First-principles data

| crystal | symmetry | system | theory | remark | result | experimental value |
|---|---|---|---|---|---|---|
| WMo$_5$Cr$_2$N$_8$ | Cm | - | PBEsol | - | density of states within about 0.4 eV of the Fermi level 0.459 states/eV per atom | - |
| CuAl2-type CrSb$_2$ | I4/mcm | collinear AFM, moments changing sign from one (001) plane to the next | PBE | - | density of states within about 0.4 eV of the Fermi level 0.906 states/eV per atom; largest spin moment on one atom 2.762 μB; energy relative to the ferromagnetic start 176.8 meV per Cr atom | CrSb2 (orthorhombic marcasite, Pnnm): ordered moment = 1.9 μB (for Cr, neutron diffraction) |
| ScNb$_2$VB$_4$ | P1 | P1 ordering, 59% unlike pairs | PBE | - | density of states within about 0.4 eV of the Fermi level 0.430 states/eV per atom; energy relative to the Amm2 order -16.25 meV/atom | - |
| CoNi$_3$Si$_8$ | C2/m | +2% (100) biaxial strain, out-of-plane dimension fixed | vdW-DF-C09 | - | density of states within about 0.4 eV of the Fermi level 0.233 states/eV per atom; energy relative to the unstrained cell 11.39 meV/atom; mean in-plane stress, positive in tension 6.591 GPa | - |
| CoPtNi$_4$Cu$_2$ | P3m1 | - | PBE | - | density of states within about 0.4 eV of the Fermi level 1.187 states/eV per atom; spin polarisation near the Fermi level -63.22 %; largest spin moment on one atom 1.787 μB | - |
| Cd$_5$HgTe$_6$ | C2/m | - | PBE | doubtful | density of states within about 0.4 eV of the Fermi level 0.212 states/eV per atom | - |
| Ti$_2$VMoSi$_8$ | C222 | - | LDA | - | density of states within about 0.4 eV of the Fermi level 0.362 states/eV per atom | - |
| LiMg$_6$MnO$_8$ | P4/mmm | +2% (100) biaxial strain, out-of-plane dimension fixed | PBEsol | - | density of states within about 0.4 eV of the Fermi level 0.043 states/eV per atom; largest spin moment on one atom 3.200 μB; energy relative to the unstrained cell 7.957 meV/atom; mean in-plane stress, positive in tension 6.542 GPa | - |